crystal & space group & case & method & remark & result & measured \\
\hline
Pb$_3$ZrTi$_2$O$_9$ (lead zirconium titanium oxide) & Pm, #6 & +1.6% strain along [001], no Poisson relaxation & DFT-PBEsol & - & calculated min. direct gap 2.250 eV & - \\
MoSi2-type FeAl2 & I4/mmm & - & MACE-MPA-0 (machine-learned potential) & - & lowest zone-center optical phonon frequency (negative if imaginary) 227.7 cm^-1 & - \\
AlVGe$_2$ (aluminum vanadium germanide) & R3m, #160 & - & DFT-PBEsol & - & ΔH$_f$ 0.3 eV atom⁻¹ & - \\
InBi intermetallic & P4/nmm, #129 & (001) biaxial strain, ε = +0.5% & DFT (LDA) & doubtful: the k-mesh, or the interpolation on it, may be too coarse & average electron speed at the Fermi level 6.223 10⁵ m/s & - \\
CsCl-type RuSi & Pm$\bar{3}$m, #221 & under uniaxial strain of -1% in the [110] direction & DFT-PBE & - & elastic strain energy 0.721 meV atom⁻¹; σ (uniaxial, tension positive) -1.949 GPa & - \\
VNbO4 & Cmmm & - & DFT-PBEsol & doubtful & maximum atom-resolved spin moment 1.189 Bohr magnetons & - \\
BaBrI & - & free-standing 2D crystal & PBE+D3(BJ) & doubtful & ionisation energy 7.1 eV & - \\
AuCu$_6$ intermetallic & R$\bar{3}$m, #166 & under uniaxial strain of -1.5% in the [0001] direction & LDA (VWN) & - & density of electronic states g(E) within roughly 0.2 eV on either side of the Fermi level 0.300 states/eV per atom & - \\
CeTi$_2$Ge$_2$Sb & P4mm, #99 & - & DFT (r2SCAN) & - & density of electronic states g(E) within roughly 0.2 eV on either side of the Fermi level 1.082 states/eV per atom; spin polarization near the Fermi level 59.15 %; maximum atom-resolved spin moment 1.035 Bohr magnetons & - \\
forsterite (Mg$_2$SiO$_4$) & - & under uniaxial strain of -1.5% in the [100] direction & DFT-PBEsol & - & mean atomic volume 10 A^3/atom & unstrained Mg2SiO4 (Pnma): volume 10.36 Å³/atom (295 K, diffraction) \\
Mg$_3$AlGaO$_6$ (magnesium aluminum gallium oxide) & R3m, #160 & - & DFT-PBE & doubtful: it includes the strain energy of another functional's geometry & ΔH$_f$ -2.5 eV atom⁻¹ & - \\
TaWCSi & R3m, #160 & - & DFT-PBEsol & - & ΔH$_f$ -0.2 eV atom⁻¹ & - \\
TaW2MoSe8 & P-6m2 & - & PBE+D3(BJ) & - & calculated electronic band gap 0.0 eV & - \\
La2In2N3F3 & Pm & on the lattice of La2Y2N3F3 & DFT (r2SCAN) & - & calculated min. direct gap 1.750 eV & - \\
Sn$_3$CGe$_2$ & P3m1, #156 & - & DFT-PBEsol & without LO-TO splitting & highest-frequency Γ mode without LO–TO splitting 525 cm^-1 & - \\
tetragonal La$_4$Ni$_3$O$_{10}$ & - & - & DFT-PBEsol & - & density of electronic states g(E) within roughly 0.4 eV on either side of the Fermi level 0.235 states/eV per atom; spin polarization near the Fermi level -4.70 % & - \\